DFT results

According to HSE06@PBE, a sheet of CaZnCl4 has a theoretical bandgap energy of 5.53 eV.
At the SevenNet-l3i5 (machine-learned potential) level, Ta4C5 (I4/m) (+2% biaxial strain in the (001) plane) shows a strain-induced change in total energy of 15.07 meV per atom and a direction-averaged in-plane stress σip (positive for tension) of 9.213 GPa.
According to PET-OMAD-S (machine-learned potential), HfTaC2 (R-3m) has a cell volume per atom of 11.5 A^3/atom.
At the PBE+D3(BJ) level, Bi2TeSe (P3m1) (+1% biaxial strain in the (0001) plane) (remark: doubtful: the gap is so narrow that the bands may be crossed or inverted) shows a theoretical bandgap energy of 0.10 eV.
According to SevenNet-l3i5 (machine-learned potential), Ga7Sb2As5 (R3m) (remark: without LO-TO splitting) has a maximum zone-center phonon frequency (no LO-TO splitting) of 232 cm⁻¹.
At the PBE+D3(BJ) level, GaS (R3m) (remark: without LO-TO splitting) shows a maximum zone-center phonon frequency (no LO-TO splitting) of 359 cm⁻¹. Experiment gives GaS (3-layer polytype, R3m) a highest zone-centre phonon of 358.7 cm⁻¹ (nanostructure, Raman).
According to r2SCAN, TaNb4N5 (P-6m2) (+1% uniaxial strain along [11-20]) has a theoretical bandgap energy of 0.00 eV.
At the HSE06@PBE level, CaSrZr2O6 (P4/mmm) (at 20 GPa) shows a theoretical direct band gap of 5.633 eV.
At the PET-OMat-S (machine-learned potential) level, Mo3Fe3AlGe (Pm) shows a cell volume per atom of 13.9 A^3/atom.
At the GW (G0W0 from PBE) level, SnGeS2 (Pmn21) shows a theoretical bandgap energy of 1.03 eV.
According to TPSS, LaYNi2O6 (P4/mmm) (remark: doubtful: it includes the strain energy of another functional's geometry) has a formation energy of -2.17 eV atom⁻¹.
According to WC, VAlB4 (Pmmm) has a theoretical bandgap energy of 0.00 eV.
At the PBE level, LaYCo4P4 (C2/m) (spins alternating (110) planes) shows a total magnetic moment per atom of 0.00 μB/atom.
At the PBEsol level, rhombohedral Ni3Se2 (-1% biaxial strain in the (0001) plane) shows a unit cell dimension a of 5.883 Å, a c of 7.175 Å, a D_calc of 7.738 g/cc, an average nearest-neighbour interatomic distance of 2.318 Å, a shortest bond length from Se to its first coordination sphere of 2.318 Å and a largest Se–ligand distance in the first coordination shell of 2.365 Å. Measurements on unstrained Ni3Se2 (rhombohedral, R32) find a density of 7.2 g/cm³ (pycnometer). Measurements on unstrained Ni3Se2 (α, heazlewoodite type, R32) find a = 6.029 Å (X-ray diffraction).
According to PBEsol, NaTl2Bi (Fm-3m) (remark: doubtful: differences from other cells or methods may come from unequal k-meshes, smearings or other settings; without LO-TO splitting) has a maximum zone-center phonon frequency (no LO-TO splitting) of 123 cm⁻¹.
At the vdW-DF-cx level, BN (Fmm2) (+2% uniaxial strain along [010]) shows a lowest zone-center optical phonon frequency (negative if imaginary) of 703.4 cm⁻¹.